[GFN1-xTB (tight binding)] c-titanium disulfide: volume = 18.8 Å³ per atom [experimental value: TiS2 (C2/m): volume = 39.12 Å³/atom (diffraction)]